Calculated properties

crystal  symmetry  case  functional  remark  result  measured
Ga2Al2As3Sb  Fmm2  -  PBEsol  without LO-TO splitting  highest zone-center phonon frequency 356 cm⁻¹  -
CaRuZn  No. 74  -  PET-OMAD-S (machine-learned potential)  -  bulk modulus 100 GPa  -
Cs2NaCdF6  Fm-3m  at 4 GPa  HSE06  doubtful: the average over energy may be far from the value at the Fermi level itself, and can even change the other way  density of states within about 0.2 eV of the Fermi level 0.794 states/eV per atom  -
Ta3Ir6Cu2Au  Immm  -  r²SCAN  -  density 18.83 g/cm³; mean distance to the nearest neighbour 2.677 Å; lattice constant a 4.027 Å; lattice constant b 7.328 Å; lattice constant c 12.07 Å; mean distance from Cu to its 12 nearest neighbours 2.745 Å  -
InAl3AsSb3  Cm  at 2 GPa  HSE06  -  volume 28 Å³ per atom  -
BaAl2O4  No. 5  -3.6% uniaxial strain along [001]  r²SCAN  -  volume 15 Å³ per atom  unstrained BaAl2O4 (P6322): volume = 14.82 Å³/atom (diffraction)
BaRh2Sn  No. 166  -1.5% uniaxial strain along [0001]  HSE06  -  volume 24 Å³ per atom  -
Cs2B2ZrO6  No. 166  -  PBEsol  doubtful: it relaxed to a cell whose proportions differ from the given one's by over 8%  formation energy -2.7 eV per atom  -
Ti2Pt2AlSb  No. 122  -  PBEsol+DMFT  -  largest lasting moment of a d shell in the paramagnet 0.056 μB; largest instantaneous moment of a d shell 1.593 μB  -
NaLaHgBr6  No. 149  at 1 GPa  HSE06  -  volume 33 Å³ per atom  -
MgZn3S3Se  R3m  -  LDA  -  formation energy -1.0 eV per atom  -
Hf2WAl3  No. 166  -  r²SCAN  -  lattice constant a 5.258 Å; lattice constant c 13.10 Å; density 9.876 g/cm³; mean distance to the nearest neighbour 2.783 Å; shortest distance from W to its first shell of neighbours 2.659 Å; longest distance from W to its first shell of neighbours 2.659 Å  -
MgHfN2  No. 122  -  DD-RSH-CAM  -  calculated band gap 4.2 eV  -
Pb4Se3S  Pm-3m  -  PBEsol  -  bulk modulus 55 GPa  -
GaAl4As4Sb  No. 119  -  PET-OMat-S (machine-learned potential)  -  formation energy -0.4 eV per atom  -
Mg4LaGa3  No. 123  -  PBEsol  -  lowest optical phonon at the zone centre (negative if imaginary) 75.42 cm⁻¹; resistivity from phonons at 300 K (in the basal plane) 13.04 μΩ cm; resistivity from phonons at 300 K (along c) 26.74 μΩ cm; electron-phonon coupling constant λ 0.260; electrons' mean free path at 300 K 12.92 nm  -
HfMoS3Te  P3m1  -0.8% biaxial strain in the (0001) plane  rVV10  -  calculated band gap 0.0 eV  -
ordered MgS0.6Se0.4  No. 8  -  HSE06  -  volume 24 Å³ per atom  -
Hf2Ti2CN  No. 6  -  PBEsol  -  longitudinal speed of sound in a polycrystal 6.080 km/s; transverse speed of sound in a polycrystal 3.475 km/s; elastic Debye temperature 477.0 K  -
Co7Al  No. 225  -  HSE06  -  calculated band gap 0.0 eV  -
WPt2Se4Te2  No. 12  -  rVV10  without LO-TO splitting  highest zone-center phonon frequency 194 cm⁻¹  -
V3N  P6322  -  r²SCAN  -  lowest optical phonon at the zone centre (negative if imaginary) 69.87 cm⁻¹  -
Ca2Zn2SiGe  No. 12  -  optB88-vdW  doubtful: it includes the strain energy of another functional's geometry  energy of mixing from CaZnSi and CaZnGe in the P63/mmc structure 0.013 meV/atom  -
SrCO3  No. 12  -  PBEsol  without LO-TO splitting  highest zone-center phonon frequency 1545 cm⁻¹  SrCO3 (Pnma): highest zone-centre phonon = 1546 cm⁻¹ (298 K, Raman spectroscopy)
BaZnAg3  No. 107  -  PBEsol  -  bulk modulus 57 GPa  -
MgHg2ZnSe4  No. 160  -  SevenNet-0 (machine-learned potential)  -  lowest optical phonon at the zone centre (negative if imaginary) 22.10 cm⁻¹  -
Zr2As  No. 189  on the lattice of Ti2As  HSE06  -  calculated band gap 0.0 eV  -
t-ZrO2  -  at 15 GPa  PBEsol  -  volume 10 Å³ per atom  ZrO2 (P42/nmc) at ambient pressure: volume = 11.16 Å³/atom (diffraction)
BN  No. 42  -  PBE0  -  calculated smallest direct gap 6.663 eV  BN (hexagonal (h-BN), P63/mmc): smallest direct gap = 6.45 eV (film, doped, 300 K, photocurrent excitation spectroscopy)
Cs2NbO3F  No. 107  on the lattice of Rb2NbO3F  HSEsol  -  calculated band gap 3.0 eV  -
Tl2Ga2S3Te  No. 156  -  LDA  -  bulk modulus 32 GPa  -
In2Al2PBi3  P-4m2  -  r²SCAN  -  shear modulus (Hill average) 23.90 GPa; Young's modulus (Hill average) 61.21 GPa; elastic constant C11 82.03 GPa; elastic constant C12 21.90 GPa; elastic constant C13 35.28 GPa; elastic constant C33 70.08 GPa  -